DFT results

GeBi2Se2Te2 (I-4m2, #119) by AM05 (remark: doubtful: it includes the strain energy of another functional's geometry) -> formation energy from the elements -0.10 eV atom⁻¹
A-type Lu2O3 by GGA-PBEsol -> elastic stiffness constant C33 199.5 GPa, elastic stiffness constant C44 88.64 GPa, ν (Hill average) 0.362, vL (polycrystal) 4.663 km s⁻¹, transverse acoustic velocity vT in polycrystalline form 2.167 km s⁻¹, elastic Debye temperature θD 312.4 K; vs experiment: Lu2O3 (Ia-3): Poisson's ratio 0.287 (293 K); Lu2O3 (Mn2O3 type, Ia-3): longitudinal speed of sound 5.073 km/s (polycrystal, 293 K, 96% dense, resonance), transverse speed of sound 2.772 km/s (polycrystal, 293 K, 96% dense, resonance), Debye temperature 376.1 K (polycrystal, 293 K, from elastic constants, 96% dense)
Bi2SbCl (R-3m) by GGA-PBEsol -> average volume per atom 28.1 Å³/atom
Sc2InGaO6 (P-6m2) by GGA-PBEsol -> average volume per atom 11.9 Å³/atom
InGaN2 (P3m1) by LDA -> computed band-gap energy 0.36 eV; vs experiment: In0.5Ga0.5N (alloy, wurtzite, P63mc): band gap 1.75 eV (film, 295 K, optical absorption)
Sc2GaAlO6 (P-6m2, #187) by r²SCAN -> formation energy from the elements -3.30 eV atom⁻¹
Mg2PCl (R3m, #160), biaxial ε∥ = +2.4%, (0001) plane by SCAN -> computed band-gap energy 0.62 eV
CaRuO3 (Pnma), +1.6% uniaxial strain along [100] by GGA-PBEsol -> average volume per atom 11.1 Å³/atom; vs experiment: unstrained CaRuO3 (Pnma): volume 11.29 Å³/atom (diffraction)
Sr2TiTaO6 (P4/mmm, #123) by GGA-PBE -> density of electronic states g(E) within roughly 0.2 eV on either side of the Fermi level 0.226 states/eV per atom
Zr2FePt3 (R-3m, #166), +5.4% shear, axes [0001] and [1-100] by GGA-PBEsol -> computed band-gap energy 0.00 eV
CdAl2Te4 (Fd-3m) by GGA-PBE (remark: doubtful) -> static dielectric constant ε0 17.1
ZrTiSi2 (Pmc2_1, #26), uniaxial strain ∥ [100]: +2% by LDA -> density of electronic states g(E) within roughly 0.2 eV on either side of the Fermi level 0.282 states/eV per atom, strain energy 3.887 meV/atom, longitudinal stress in uniaxial tension (+) or compression (−) 4.135 GPa